Calculated properties

We ran LAK on AuCuSn2 (R3) (+2% biaxial strain in the (0001) plane) and found that its calculated band gap is 0.00 eV.
We ran HSE06@PBE on Sn2Ge4Se3Te3 (Cm, monoclinic) and found that its calculated band gap is 0.44 eV.
When K2NaNb3O9 (P3m1, trigonal) is calculated with GGA-PBEsol, the calculated band gap is 1.90 eV.
Measurements on Sb2SeTe2 (alloy, R-3m) find a band gap of 0.38 eV (4.2 K, infrared transmission). We ran HSE06@PBE on Sb2SeTe2 (R3m, rhombohedral) and found that its calculated band gap is 0.23 eV.
When unstrained Bi2Se3 (tetradymite, R-3m) is measured, the band gap is 0.27 eV (298 K). When alpha-Bi2Se3 (biaxially strained by +2% in the (0001) plane) is calculated with PBE0, the calculated band gap is 0.96 eV.
When a sheet of Ga2SeS is calculated with HSE, the calculated band gap is 3.20 eV.
We ran DFT-LDA on Re2WTiTe8 (Pm, monoclinic) and found that its calculated band gap is 0.00 eV.
We ran RPBE on InAlPAs (Pmm2, orthorhombic) and found that its calculated band gap is 1.00 eV.